First-principles data

At the r²SCAN level, ErYAl [Pnma] (remark: 4f levels left out) shows a computed band-gap energy of 0.00 eV.

According to an optimally tuned hybrid with spin-orbit coupling, ScMoO4 [C2/m] has a computed band-gap energy of 1.94 eV.

At the r²SCAN level, hexagonal NdP3O9·3H2O [P-6, #174] (remark: 4f levels left out) shows a computed band-gap energy of 6.13 eV.

At the G0W0 with spin-orbit coupling level, γ-Sr2GeSe4 shows a computed band-gap energy of 3.23 eV. Experimentally, Sr2GeSe4 (Ama2) has a band gap of 2.0 eV (optical).

At the DD-RSH-CAM level, chalcopyrite MgSiP2 [I-42d] shows a computed band-gap energy of 2.18 eV. Experiment gives it a band gap of 2.03 eV (chalcopyrite, 298 K, pseudodirect, E perpendicular to c, photoconductivity).

According to r2SCAN+rVV10, orthorhombic KCaCl3 (potassium calcium chloride) [Pnma, #62] has a computed band-gap energy of 6.38 eV.

At the r2SCAN0 level, trigonal BiF3 (bismuth trifluoride) [P321, #150] (without spin polarization) shows a computed band-gap energy of 7.89 eV.

According to HSE06, Al7RuW12O48 [P1] has a computed band-gap energy of 2.19 eV.